First-principles data

DFT-PBEsol gives Br2Pb (P42/mnm) ((001) in-plane biaxial strain of +0.5%) a mean high-frequency relative permittivity of 5.204 and a n_∞ (orientational average) of 2.281. Experimentally, unstrained Br2Pb (Pnma) has a refractive index of 2.53 (white light).
DFT (LDA) gives O6P2Zn (C2/c) an atomic volume of 11.0 Å3/atom. Experimentally, O6P2Zn (C2/c) has a volume of 11.31 Å³/atom (diffraction).
HSE06@PBE predicts that Mg3Zn5S7Se (P3m1) (+2% biaxial strain in the (11-20) plane) has a theoretical VBM–CBM gap of 2.56 eV.
DFT-PBEsol gives Cu5Zn (P-3m1) a density of states N(E) averaged over approximately E_F ± 0.2 eV of 0.296 states/eV per atom.
DFT (LDA) predicts that ordered HfS0.5Se1.5 (P3m1) has a ΔE_f of -1.41 eV/atom.
DFT-PBEsol gives delafossite CuInO2 (R-3m) (+0.75% biaxial strain in the (11-20) plane) (remark: without LO-TO splitting) a highest Γ-point phonon frequency of 643 1/cm. In experiments on unstrained CuInO2 (3-layer polytype, R-3m), the highest zone-centre phonon is 678 cm⁻¹ (powder, Raman).
DFT-PBE gives Al8BaNa (Cmmm) (remark: doubtful) a density of states N(E) averaged over approximately E_F ± 0.2 eV of 0.261 states/eV per atom.
PBE0@PBE predicts that ordered LiTa0.5Nb0.5O3 (R-3) ((0001) in-plane biaxial strain of +3%) has a theoretical VBM–CBM gap of 5.37 eV.